MgY2 (I4/mmm), on the lattice of MgLa2 by SevenNet-0 (machine-learned potential) (remark: doubtful: it relaxed to a cell whose proportions differ from the given one's by over 8%) => shear modulus (Hill average) 6.65 GPa, Young's modulus (Hill average) 18.54 GPa, elastic constant C11 33.21 GPa, elastic constant C12 26.16 GPa, elastic constant C13 27.07 GPa, elastic constant C33 36.33 GPa
AgSb$_2$F$_{12}$ (P-1) by rVV10 => volume 14.5 Å³/atom; vs measured: volume = 14.65 Å³/atom (diffraction)
HgCr2O4 (I41/amd), -3% biaxial strain in the (100) plane by r²SCAN => net moment 0.00 μB/atom
LaCdPS (R-3m), sheared by +5.4% between the [0001] and [1-100] axes by r²SCAN => mean distance to the nearest neighbour 2.725 Å, shortest distance from P to its first shell of neighbours 2.692 Å, longest distance from P to its first shell of neighbours 2.749 Å